Computed values

Within DFT (PBEsol), a neutral Se-site vacancy (V$_\text{Se}$) in a sheet of Hf$_2$TaSe$_6$ (36-atom cell, chemical potentials of the pure elements) is found to have an E$_{form}$ of 2.54 eV.
MgAg$_2$SnSe$_4$ (I$\bar{4}$2m) was studied in HSE06 hybrid DFT, where its theoretical HOMO-LUMO gap equals 1.112 eV.
Within DFT (PBEsol), the (100) CaPd$_4$Bi$_2$ surface (P4$_2$/mnm) (8.0 Å thin film) is found to have a surface formation energy of 0.85 J/m².
Within DFT (PBEsol), the (11$\bar{2}$0) TiBiSe$_2$ surface (P$\bar{6}$m2) (7.0 Å thin film) is found to have a surface formation energy of 0.65 J/m².
Within MS-PBEl, Ga2SiSe (I-42d) is found to have a volume of 23.6 Å^3/atom.
Within DFT (PBEsol), a vanadium-on-Mn substitution in Mn$_2$Al$_5$ (R$\bar{3}$m) (substituted fraction x = 1/8) is found to have a near-Fermi-level density of states (DOS, window half-width ≈ 0.4 eV) of 0.576 states/eV per atom, a degree of spin polarisation around E$_F$ of -10.61 % and a highest spin magnetic moment among all atomic sites of 0.546 μ_B.
Within DFT-LDA, ZrAuGa (F-43m) is found to have an electron effective mass of 0.37 m₀.
TaPt$_2$Ni (F222) was studied in r2SCAN meta-GGA, where its volume equals 14.5 Å^3/atom.
Within rVV10, TiMo$_3$S$_5$Se$_3$ (Cm) is found to have a near-Fermi-level density of states (DOS, window half-width ≈ 0.4 eV) of 0.352 states/eV per atom.
the (11$\bar{2}$0) ordered Zr$_{0.5}$Ti$_{0.5}$B$_2$ surface (P6/mmm) (9.3 Å thin film) was studied in GAM (remark: doubtful: it includes the strain energy of another functional's geometry), where its surface formation energy equals 4.37 J/m².
Within PET-OMat-S (machine-learned potential), TiRuSi (Pnma) is found to have a volume of 14.6 Å^3/atom. Measurements on TiRuSi (Ima2) find a volume of 14.16 Å³/atom (diffraction).
Si substituting for C (site 1 of 3) in Ag2CO3 (P-6) (1 in 6) was studied in r2SCAN meta-GGA, where its lattice parameter a equals 9.216 angstrom, its cell parameter along the c axis equals 3.261 angstrom, its average distance from the impurity site to the 3 nearest atoms equals 1.572 angstrom and its change in cell volume per atom equals 3.011 %.
Within revTPSS, PtSe (P42/m) is found to have a theoretical HOMO-LUMO gap of 0.149 eV.
Within v2-sregTM, the (100) D022 VPd$_3$ surface (5.7 Å thin film) (remark: not the ground state) is found to have a near-Fermi-level density of states (DOS, window half-width ≈ 0.2 eV) of 0.938 states/eV per atom, a degree of spin polarisation around E$_F$ of 50.95 % and a highest spin magnetic moment among all atomic sites of 1.591 μ_B.
SnGe3Se8 (C2) was studied in BEEF-vdW, where its E$_{form}$ equals -0.28 eV/atom.
La$_2$FeGaC (P4/mmm) was studied in LDA+SOC, where its magnetic moment per atom equals 0.01 μ_B/atom.
Within DFT (PBEsol), neutral Ir on the Ni site (Ir$_\text{Ni}$) (5-fold site) in La$_2$Ni$_3$IrGe$_4$ (P4mm) (30-atom supercell) is found to have a near-Fermi-level density of states (DOS, window half-width ≈ 0.4 eV) of 0.673 states/eV per atom.
A neutral Li interstitial in Ca4BiTe2I (I4/mmm) (32-atom cell) was studied in HSE06 hybrid DFT, where its theoretical maximum gap around the Fermi energy equals 1.554 eV and its theoretical HOMO-LUMO gap equals 0.000 eV.
A (10-10) film of RuCoCu (about 9 Å thick, with Pd for the outermost Cu) was studied in HSE06 hybrid DFT (remark: doubtful), where its work function φ equals 4.43 eV.
Within DFT-LDA, a neutral O-site vacancy (V$_\text{O}$) (site 5 of 5) in Mg$_2$AsPO$_7$ (Cm) (55-atom cell, chemical potentials of the pure elements) (remark: doubtful: it includes the strain energy of another functional's geometry) is found to have an E$_{form}$ of 2.41 eV.
Within PET-OMat-S (machine-learned potential), a Sb-on-Si substitution (Sb$_\text{Si}$) in YAu$_2$Si$_2$ (I4/mmm) (substituted fraction x = 1/10) is found to have a substitutional energy of 0.85 eV.
Within DFT (PBEsol), Sc substituting for Ta (site 1 of 2) in TiTa2NbC4 (P4mm) (1 in 8) (remark: doubtful) is found to have a substitutional energy of -0.44 eV.
Within HSE06 hybrid DFT, the (100) CaIrB surface (C2/m) (10.4 Å thin film) is found to have a near-Fermi-level density of states (DOS, window half-width ≈ 0.2 eV) of 0.241 states/eV per atom.
the (10$\bar{1}$1) ThCd$_2$ surface (P6/mmm) (15.9 Å thin film) was studied in PET-OMat-S (machine-learned potential), where its surface formation energy equals 0.82 J/m².